Calculated properties

Calculations on stannite copper cadmium germanium selenide (I-42m) with DFT-r2SCAN (remark: without LO-TO splitting) yield a highest Γ-point phonon frequency of 264 cm-1. Experiment gives Cu2CdGeSe4 (Pmn21) a highest zone-centre phonon of 277 cm⁻¹ (powder, 295 K, micro-Raman). With r2SCAN+rVV10, we obtain for Hf2Se3S (Pmn21) (remark: without LO-TO splitting) a highest Γ-point phonon frequency of 300 cm-1. With DFT-r2SCAN, we obtain for Ti2Ni2AlSb (I-42d) (remark: without LO-TO splitting) a highest Γ-point phonon frequency of 360 cm-1. Calculations on InAl2N3 (Cmc21) with DFT-r2SCAN (remark: without LO-TO splitting) yield a highest Γ-point phonon frequency of 724 cm-1. Calculations on Mg2CrV3O8 (R-3) with r2SCAN+U (remark: without LO-TO splitting) yield a highest Γ-point phonon frequency of 678 cm-1. With DFT-r2SCAN, we obtain for AuInSnS3 (Cmcm) (remark: has imaginary modes; without LO-TO splitting) a highest Γ-point phonon frequency of 345 cm-1. Calculations on scheelite-type thorium germanate with DFT-r2SCAN (remark: without LO-TO splitting) yield a highest Γ-point phonon frequency of 774 cm-1. Calculations on PbS (P63mc) with r2SCAN+rVV10 (remark: without LO-TO splitting) yield a highest Γ-point phonon frequency of 248 cm-1. Experimentally, PbS (Fm-3m) has a highest zone-centre phonon of 65 cm⁻¹ (at 300 K). Calculations on LaNiTeO6 (C2) with r2SCAN+U (remark: without LO-TO splitting) yield a highest Γ-point phonon frequency of 722 cm-1. With r2SCAN+U, we obtain for ZnNiFeF6 (P42nm) (remark: without LO-TO splitting) a highest Γ-point phonon frequency of 520 cm-1. With DFT-r2SCAN, we obtain for D024 TiPd3 (remark: without LO-TO splitting) a highest Γ-point phonon frequency of 238 cm-1. Calculations on arsenopyrite-type rhodium diphosphide with DFT-r2SCAN (remark: without LO-TO splitting) yield a highest Γ-point phonon frequency of 489 cm-1. Calculations on ZnMn3O10 (P1) with r2SCAN+U+rVV10 (remark: without LO-TO splitting) yield a highest Γ-point phonon frequency of 1602 cm-1. With DFT-r2SCAN, we obtain for La3FeSiS7 (P63) (remark: without LO-TO splitting) a highest Γ-point phonon frequency of 548 cm-1. With r2SCAN+U, we obtain for BaMnRuO6 (P312) (remark: has imaginary modes; without LO-TO splitting) a highest Γ-point phonon frequency of 709 cm-1. Calculations on AuGaSe2 (P42/m) with r2SCAN+rVV10 (remark: without LO-TO splitting) yield a highest Γ-point phonon frequency of 285 cm-1. Calculations on indium vanadate (Pnc2) with DFT-r2SCAN (remark: without LO-TO splitting) yield a highest Γ-point phonon frequency of 883 cm-1. As measured, InVO4 (Cmcm) has a highest zone-centre phonon of 918 cm⁻¹ (Raman). Calculations on Ba2V2O5 (P4/mmm) with r2SCAN+U (remark: has imaginary modes; without LO-TO splitting) yield a highest Γ-point phonon frequency of 613 cm-1. Calculations on Bi5CuS8 (C2) with DFT-r2SCAN (remark: without LO-TO splitting) yield a highest Γ-point phonon frequency of 315 cm-1. Calculations on Ti2Si (P-62m) with DFT-r2SCAN (remark: without LO-TO splitting) yield a highest Γ-point phonon frequency of 468 cm-1. Calculations on double perovskite Ba2YSbO6 with DFT-r2SCAN (remark: without LO-TO splitting) yield a highest Γ-point phonon frequency of 760 cm-1. With DFT-r2SCAN, we obtain for TbNi4Si (Cmmm) (remark: without LO-TO splitting) a highest Γ-point phonon frequency of 385 cm-1. With DFT-r2SCAN, we obtain for LiIrF6 (R-3) (remark: without LO-TO splitting) a highest Γ-point phonon frequency of 671 cm-1. With r2SCAN+U, we obtain for GeV4S8 (F-43m) (remark: without LO-TO splitting) a highest Γ-point phonon frequency of 415 cm-1. When it is measured, the highest zone-centre phonon is 454.9 cm⁻¹ (cubic lacunar spinel, single crystal, 100 K, infrared reflectivity). Calculations on Pt2CdZn (P4/mmm) with DFT-r2SCAN (remark: without LO-TO splitting) yield a highest Γ-point phonon frequency of 209 cm-1. With r2SCAN+rVV10, we obtain for Mg3Al2Se6 (R3) (remark: without LO-TO splitting) a highest Γ-point phonon frequency of 365 cm-1. Calculations on Ba2CaB6O12 (R-3) with DFT-r2SCAN (remark: without LO-TO splitting) yield a highest Γ-point phonon frequency of 1538 cm-1. Calculations on LaBiO3 (Pnma) with DFT-r2SCAN (remark: without LO-TO splitting) yield a highest Γ-point phonon frequency of 543 cm-1. With DFT-r2SCAN, we obtain for Sc2O2Se (P63/mmc) (remark: without LO-TO splitting) a highest Γ-point phonon frequency of 629 cm-1. With r2SCAN+rVV10, we obtain for arsenic selenide (P-1) (remark: without LO-TO splitting) a highest Γ-point phonon frequency of 277 cm-1. Calculations on ZnCo2SbO6 (P1) with r2SCAN+U (remark: without LO-TO splitting) yield a highest Γ-point phonon frequency of 677 cm-1. With DFT-r2SCAN, we obtain for Ba3Sc2H2O5 (I4/mmm) (remark: without LO-TO splitting) a highest Γ-point phonon frequency of 829 cm-1.